Computed values

β′-TaRu, (001) in-plane biaxial strain of -1%; LDA; near-Fermi-level density of states (DOS, window half-width ≈ 0.2 eV): 0.971 states/eV per atom; mean Fermi velocity ⟨vF⟩: 5.277 10⁵ m/s; strain energy Es: 3.331 meV/atom; average in-plane stress (σxx + σyy)/2 (tensile > 0): -3.207 GPa
InGa4P5 in Imm2, +4.5% uniaxial strain along [100], other dimensions held; SevenNet-0 (machine-learned potential); strain energy Es: 14.67 meV/atom; σ_uniaxial (tensile > 0): 4.661 GPa
Cr6PAs3 in Cmc21; PBE; cell volume per atom: 14.1 Å^3/atom
ordered GaAs0.25Sb0.75 in Amm2; PBEsol; min. optical phonon freq. at Γ (imag. as negative): 41.01 1/cm
Fe in Fm-3m; LDA (remark: doubtful); cell volume per atom: 9.6 Å^3/atom [observed: volume = 11.58 Å³/atom (diffraction)]
SnTiS2Se2 in P3m1, (0001) in-plane biaxial strain of -1%; B3LYP (remark: doubtful: the step to a band edge, which was taken from another method's bands, may not hold here); calculated minimum direct band gap: 1.363 eV
Cd2PCl in P3m1; PET-OMat-S (machine-learned potential); formation energy: -0.45 eV per atom
NaMnNiF6 in C2/c; PBE+U; formation energy: -2.66 eV per atom
Bi2S3 in C2/m; PBEsol+D3 (remark: doubtful: it includes the strain energy of another functional's geometry); formation energy: -0.46 eV per atom [observed: Bi2S3 (orthorhombic, Pnma): formation enthalpy = -143.1 kJ/mol (298 K)]
Ta2CN in Imm2, 75% unlike-species pairs, Imm2 ordering; MACE-MPA-0 (machine-learned potential); cell volume per atom: 11.3 Å^3/atom
MgGa2P2 in R-3m, keeping the MgGa2As2 lattice; PBE; min. optical phonon freq. at Γ (imag. as negative): 78.45 1/cm
SnBiBr in P3m1; PBEsol (remark: doubtful); near-Fermi-level density of states (DOS, window half-width ≈ 0.2 eV): 0.373 states/eV per atom
Pd4SiGe3 in Pm, at 10 GPa; vdW-DF-cx; calculated band gap: 0.00 eV
GeS in R3m, (0001) in-plane biaxial strain of +0.75%; LDA; calculated minimum direct band gap: 0.229 eV [observed: unstrained GeS (Pnma): smallest direct gap = 1.7 eV (single crystal, 20 K, photoreflectance)]
NbWMoS6 in Cm, -1.5% biaxial strain in the (010) plane; GFN1-xTB (tight binding); cell volume per atom: 16.3 Å^3/atom
ordered W0.5Mo0.5Te0.5Se1.5 in P1, uniaxial strain ε = +1% along [001]; GLLB-SC; calculated band gap: 1.27 eV